Simulation summary

1. berlinite (AlPO4) (space group P3121): r2SCAN (remark: doubtful) directionally averaged hole effective mass (harmonic mean) 3.820 mₑ
2. Ta2NbSi6 (space group C222): PBE mean atomic volume 15 A^3/atom
3. WSeTe (space group P6̄m2), +0.5% biaxial strain in the (0001) plane: rev-vdW-DF2 mean atomic volume 23 A^3/atom
4. KLaAu₄O₈ (space group I4̄), +2% biaxial strain in the (001) plane, other dimensions held: SevenNet-0 (machine-learned potential) ΔE vs. the undeformed cell 6.129 meV per atom, average of the two in-plane principal stresses (tension taken as positive) 3.159 GPa
5. Sc₂BiFeO₆ (space group Cm): PBE+U (remark: doubtful) directionally averaged hole effective mass (harmonic mean) 1.303 mₑ
6. La₂NiTiO₆ (space group Fm3̄m): CHGNet 0.3.0 (machine-learned potential) (remark: not the ground state) mean atomic volume 12 A^3/atom
7. B2 ScCu (space group Pm3̄m): PBEsol DOS near EF (about ±0.2 eV) 0.668 states/eV per atom, average Fermi velocity 4.957 10⁵ m/s, modulus of rigidity (Hill average) 44.12 GPa, Young's modulus (Voigt–Reuss–Hill average) 115.5 GPa, elastic stiffness coefficient c11 143.9 GPa, elastic stiffness coefficient c12 78.70 GPa
8. CuGaOTe (space group R3m), at 2 GPa: LDA mean atomic volume 15 A^3/atom
9. DyCeFe₂Si₂ (space group P4mm), +1% biaxial strain in the (001) plane, other dimensions held: PBEsol average nearest-neighbor distance 2.501 angstrom, smallest first-neighbour distance of silicon 2.317 angstrom, first-shell Si bond distance (max.) 2.334 angstrom
10. TiCo2Al (space group P4/mmm), +3% biaxial strain in the (110) plane: PBE+D2 DOS near EF (about ±0.2 eV) 0.618 states/eV per atom, average Fermi velocity 2.733 10⁵ m/s, spin polarization near the Fermi level 42.39 %, largest local magnetic moment (spin contribution) 0.544 Bohr magnetons; vs experiment: unstrained TiCo2Al (Fm-3m): ordered moment 0.35 μB (for Co)
11. Fe₂Co₃Ni₃ (space group P4̄m2), +1% biaxial strain in the (001) plane, other dimensions held: LDA DOS near EF (about ±0.2 eV) 0.829 states/eV per atom, spin polarization near the Fermi level -36.11 %, largest local magnetic moment (spin contribution) 2.604 Bohr magnetons, ΔE vs. the undeformed cell 3.072 meV per atom, average of the two in-plane principal stresses (tension taken as positive) 5.041 GPa
12. Ga₄AlBN₆ (space group P3m1): PET-OMat-S (machine-learned potential) elastic stiffness coefficient c11 200.0 GPa, elastic stiffness coefficient c12 248.4 GPa, elastic stiffness coefficient c13 93.55 GPa, elastic stiffness coefficient c33 409.8 GPa, elastic stiffness coefficient c44 86.43 GPa
13. 1T-tin diselenide (space group P3̄m1), at 1 GPa: PBE+D3(BJ) volume strain εV -2.998 %
14. WS2 (space group P63/mmc): vdW-DF-cx mean atomic volume 18 A^3/atom; vs experiment: volume 17.68 Å³/atom (diffraction)
15. Co₂GaAl (space group P4/mmm), +3% uniaxial strain along [110], other dimensions held: PBEsol DOS near EF (about ±0.2 eV) 0.543 states/eV per atom, average Fermi velocity 2.515 10⁵ m/s, ΔE vs. the undeformed cell 10.33 meV per atom, applied uniaxial stress (σ > 0 for tension) 9.650 GPa
16. Si₉C (space group Cm): PET-OMAD-S (machine-learned potential) bulk elastic modulus 101 GPa
17. HfSSe, 2D sheet: HSEsol (remark: doubtful) E_vac − E_CBM 4.9 eV
18. GeSi₂O₆ (space group C2), +1.5% uniaxial strain along [001]: rigid-ion Morse (force field) ΔE vs. the undeformed cell 0.714 meV per atom, applied uniaxial stress (σ > 0 for tension) 1.104 GPa
19. W₃MoO₁₂ (space group P4): r2SCAN (remark: doubtful) directionally averaged hole effective mass (harmonic mean) 1.771 mₑ
20. In₂TeSe, 2D sheet, +2% biaxial strain in its plane: LDA E_vac − E_VBM 5.4 eV
21. ZrTi2Zn2Sn2 (space group Fmmm), -2% biaxial strain in the (010) plane: PBE (remark: doubtful: the average over energy may be far from the value at the Fermi level itself, and can even change the other way) DOS near EF (about ±0.2 eV) 0.715 states/eV per atom
22. Ta₃NbCo₈ (space group R3m), -1.5% biaxial strain in the (0001) plane: PET-OMat-S (machine-learned potential) mean atomic volume 12 A^3/atom
23. Li₃PS₄ (lithium thiophosphate) (space group I4̄2m): PET-OMAD-S (machine-learned potential) (remark: without LO-TO splitting) highest Γ-point phonon frequency 531 cm-1
24. Y2PtZn (space group P4/mmm), -0.5% biaxial strain in the (001) plane: r2SCAN DOS near EF (about ±0.2 eV) 0.525 states/eV per atom, average Fermi velocity 5.052 10⁵ m/s, ΔE vs. the undeformed cell 0.665 meV per atom, average of the two in-plane principal stresses (tension taken as positive) -0.747 GPa